Within HSE06, orthorhombic Ti3MoCo2Si3 in Amm2 (+2% biaxial strain in the (001) plane) is found to have a calculated Eg of 0.0 eV.
trigonal InCuTiCl6 in P312 was studied in r2SCAN, where its formation enthalpy equals -1.3 eV atom⁻¹.
Within LDA, Cd5S4Se in I4/m is found to have a V/N of 20 A^3/atom.
Within HSEsol, cubic indium nitride in F-43m (+6.75% shear strain between [110] and [001]) is found to have a calculated min. direct gap of 0.368 eV, an E_strain of 21.25 meV/atom and a shearing stress (τ) of 6.520 GPa. In the lab, unstrained InN (zincblende, F-43m) shows a band gap of 0.61 eV (direct).
monoclinic LiCdI3 in C2/m (+1.6% uniaxial strain along [100]) was studied in CAM-B3LYP, where its calculated Eg equals 6.8 eV.
trigonal PbMn2Cl6 in P-31m was studied in PBEsol, where its total magnetic moment per atom equals 1.1 Bohr magnetons per atom.
Within HSE06, cubic BaSrLuFeO6 in F-43m is found to have a calculated Eg of 1.8 eV.
orthorhombic C10H4F2O2Te in Pnma was studied in rVV10, where its V/N equals 12 A^3/atom.
Within PET-OMat-S (machine-learned potential), rhombohedral Lu2SbBi in R-3m is found to have a C44 of 42.89 GPa, a Poisson's ratio (Voigt–Reuss–Hill average) of 0.275, a longitudinal wave velocity of the polycrystalline aggregate of 3.136 km s⁻¹, a transverse elastic wave velocity in the polycrystal of 1.748 km s⁻¹ and a θD^el of 187.8 K.
BaSrTiRuO6 in F-43m (+4.5% uniaxial strain along [111]) was studied in MS-PBEl, where its calculated Eg equals 0.0 eV.
Within r2SCAN, monoclinic TaCu5Au4 in C2/m is found to have a mass density of 14.68 g cm⁻³, a mean nearest-neighbour distance of 2.681 Å, a unit-cell edge length a of 8.375 Å, a cell parameter along the b axis of 3.940 Å, a c-axis length of 8.840 Å and a β (conventional cell) of 93.98 degrees.
cubic CaAg in Pm-3m was studied in HSE06, where its V/N equals 26 A^3/atom. Experiment gives CaAg (Cmcm) a volume of 27.22 Å³/atom (diffraction).
Within N12-SX, trigonal Pb5SnSe6 in P-3m1 is found to have a calculated Eg of 0.7 eV.
Within r2SCAN, Ag2Ir5 in I4/mmm is found to have a density of states N(E) averaged over approximately EF ± 0.2 eV of 0.746 states/eV per atom.
Within rVV10, tetragonal carbon diselenide in P4_2/mnm is found to have an isotropic shear modulus μ (Hill approximation) of 2.14 GPa, a VRH Young's modulus of 5.88 GPa, a C11 of 8.41 GPa, a C12 of 7.07 GPa and a C13 of 7.88 GPa.
Within PET-OMAD-S (machine-learned potential), triclinic Li2AlGaSe2Te2 in P1 is found to have a minimum optical phonon frequency ω_min at the Γ point (imaginary modes negative) of 34.44 1/cm.
hexagonal Ti4InAs3 in P6_3/mmc (+3% biaxial strain in the (11-20) plane) was studied in r2SCAN, where its V/N equals 19 A^3/atom.
hexagonal erbium phosphide in P6_3/mmc was studied in PBEsol, where its total magnetic moment per atom equals 1.4 Bohr magnetons per atom.
Within PBEsol, In2Bi in Fm-3m is found to have a V/N of 33 A^3/atom.
monoclinic Cs2CaMn2Te4 in C2/m was studied in r2SCAN, where its distance from tellurium to the closest atom in its first coordination shell equals 2.682 Å and its distance from tellurium to the furthest atom in its first coordination sphere equals 2.795 Å.
orthorhombic Fe4PtPdNi2 in Cmmm (at 5 GPa) was studied in TASK, where its total magnetic moment per atom equals 1.8 Bohr magnetons per atom.
Within HSE06, tetragonal ordered MgSe0.8Te0.2 in I4/mmm is found to have an onset energy of strong light absorption (abs. coeff. 10/μm) of 3.989 eV, an optical reflectivity at a wavelength of 589 nm of 20.11 %, a RI at 589 nm of 2.626, an Im(ñ) at 589 nm of 0.000, a RI at 193 nm of 2.126 and an Im(ñ) at 193 nm of 2.202.
monoclinic C7H4Br2S in P2_1/m was studied in LDA (remark: doubtful), where its electron band mass equals 1.73 m_0.
KNaTa2O6 in Amm2 (+3% biaxial strain in the (100) plane) was studied in SevenNet-0 (machine-learned potential), where its E_strain equals 15.95 meV/atom and its average in-plane normal stress (+ tensile, − compressive) equals 5.795 GPa.